DFT results

cubic nickel monoaluminide (P213, cubic) by MACE-MPA-0 (machine-learned potential) -> V/N 12 Å3/atom; vs measured: NiAl (Pm-3m): volume 11.96 Å³/atom (diffraction)
hexagonal In4AuNi7 (P-6m2, hexagonal), at 8 GPa by DFT-PBEsol -> V/N 14 Å3/atom
rhombohedral Hg5S3SeTe (R3m, rhombohedral) by DFT-PBEsol -> V/N 28 Å3/atom
RbCaInP2 (P-4m2), +2.4% biaxial strain in the (001) plane by DFT-PBEsol -> V/N 34 Å3/atom
rhombohedral ZnMg3O4 (R-3m, rhombohedral), -0.5% [11-20] uniaxial strain by DFT-PBE -> V/N 10 Å3/atom
rhombohedral Pt2Y2PSb (R3m, rhombohedral) by rev-vdW-DF2 -> V/N 23 Å3/atom
CaF2-type nickel disilicide by DFT-PBEsol -> V/N 13 Å3/atom; vs measured: volume 13.17 Å³/atom (diffraction)
Li6CdIn5 (P3m1) by DFT-PBEsol -> V/N 19 Å3/atom
6H-silicon carbide, -1.6% equibiaxial strain in (0001) by PET-OMAD-S (machine-learned potential) -> V/N 10 Å3/atom; vs measured: unstrained SiC (6-layer polytype, P63mc): volume 10.36 Å³/atom (diffraction)
monoclinic AlVCo3O6 (Cm, monoclinic) by PBE+U -> V/N 11 Å3/atom
orthorhombic MoV3Ti4N4 (Pmm2, orthorhombic), +3% equibiaxial strain in (010) by DFT-PBEsol -> V/N 12 Å3/atom
Li3In (I4/mmm) by DFT-PBEsol -> V/N 18 Å3/atom
cassiterite (tin dioxide), +2% equibiaxial strain in (001) by DFT (LDA) -> V/N 12 Å3/atom; vs measured: unstrained SnO2 (P42/mnm): volume 11.92 Å³/atom (diffraction)
zinc blende indium antimonide (F-43m, cubic), -1.2% [111] uniaxial strain by PET-MAD-S 1.6 (machine-learned potential) -> V/N 35 Å3/atom; vs measured: unstrained InSb (F-43m): volume 34.12 Å³/atom (diffraction)
hexagonal Ag3Sb (P63/mmc, hexagonal) by rSCAN -> V/N 21 Å3/atom; vs measured: Ag3Sb (Pmm2): volume 18.69 Å³/atom (diffraction)
rhombohedral In2SiS (R3m, rhombohedral) by DFT (LDA) -> V/N 26 Å3/atom
cubic zinc telluride (F-43m, cubic), +2.4% equibiaxial strain in (001) by revPBE+D3(BJ) -> V/N 28 Å3/atom; vs measured: unstrained ZnTe (F-43m): volume 28.08 Å³/atom (diffraction)
TaW3Si8 (Pmmm) by DFT-PBEsol -> V/N 14 Å3/atom
SnSiO4 (Cmmm) by DFT-PBEsol -> V/N 10 Å3/atom
orthorhombic VTi2HfSe8 (Pmmm, orthorhombic) by DFT-PBE -> V/N 24 Å3/atom
tetragonal RhIr (P4/mmm, tetragonal) by vdW-DF-cx -> V/N 14 Å3/atom
CaZn2P2 (P-3m1), +1% biaxial strain in the (0001) plane by PBEsol+D3(BJ) -> V/N 18 Å3/atom; vs measured: unstrained CaZn2P2 (P-3m1): volume 19.31 Å³/atom (diffraction)
trigonal SnCuAg2 (P3m1, trigonal) by DFT (r2SCAN) -> V/N 18 Å3/atom
cubic RuPbO3 (Pm-3m, cubic), at 2.5 GPa by MACE-MPA-0 (machine-learned potential) -> V/N 13 Å3/atom